Simulation summary

Compound, Space group, Case, Method, Result, observed
Mn2Sb2O5, C2, -, r2SCAN+U, E_form -1.62 eV atom⁻¹, -
CaGeO₅Si, C2/c, -, DFT (r2SCAN), cell volume per atom 10.8 Å^3/atom, -
ZnSiP2, P-4m2, -, HSEsol, E_form -0.34 eV atom⁻¹, "ZnSiP2 (I-42d): formation enthalpy -123.9 kJ/mol, or -0.321 eV/atom"
SiO2, I-42d, -, r2SCAN0, E_form -3.10 eV atom⁻¹, "SiO2 (alpha, P3121): formation enthalpy -910.94 kJ/mol (298 K)"
Na2ScInBr6, P-3, -, r2SCAN+rVV10, E_form -1.62 eV atom⁻¹, -
beta-manganese dioxide, -, -, DFT (PBE), largest local moment 2.22 μB; spontaneous magnetization 0.00 T; energy advantage of parallel spin alignment over the best alternative arrangement -106 meV per magnetic atom, "ordered moment 2.34 μB (rutile, for Mn, neutron scattering)"
K2WO4, C2/m, -, DFT (PBE), density ρ 4.00 g/cm3; energy above the convex hull of competing phases -130 meV atom⁻¹; energy of cohesion 5.46 eV atom⁻¹, density 4.208 g/cm³ (monoclinic)
MnNiP₂Sr, P4/nmm, -, DFT (r2SCAN), largest local moment 3.58 μB; spontaneous magnetization 0.00 T; unsigned degree of spin polarisation at E_F 0.0 %; energy advantage of parallel spin alignment over the best alternative arrangement -455.7 meV per magnetic atom, -
Mg2Ni3O8, R-3m, no spin, r2SCAN+U, cell volume per atom 9.7 Å^3/atom, -
CuNb₃S₆, P3m1, -, DFT (r2SCAN), density ρ 4.72 g/cm3; energy above the convex hull of competing phases 3 meV atom⁻¹; energy of cohesion 5.22 eV atom⁻¹; density of states at the Fermi level 0.45 per eV per atom, -
manganese(III) arsenate, C2/c, -, r2SCAN+U, computed smallest direct gap 1.33 eV, -
K2MnCl5, Pnma, "double counting: following, kelvin: 600", PBEsol+DMFT at 600 K, magnetic-ion contribution to the states at the poorer edge of that gap 49 %, -
FeMnNbO₆, R3, -, r2SCANh, E_form -2.21 eV atom⁻¹, -
BaCu₂S₄Ti, Ama2, -, DFT (PBE), magnetic moment 0.00 Bohr magnetons per atom, -
magnesium metaborate, Pc, -, r2SCAN+U, density ρ 3.13 g/cm3, -
HLa₂Pt₂, Amm2, NSP calculation, DFT (r2SCAN), E_form -1.04 eV atom⁻¹, -